According to HSE, GeSe (I4/m) has a theoretical bandgap energy of 1.5 eV. In the lab, GeSe (Pnma) shows a band gap of 1.08 eV (powder, optical reflectance).

According to LDA, ordered In₀.₂₅Ga₀.₂₅Al₀.₅P (Amm2) has a theoretical minimum direct energy gap of 1.271 eV.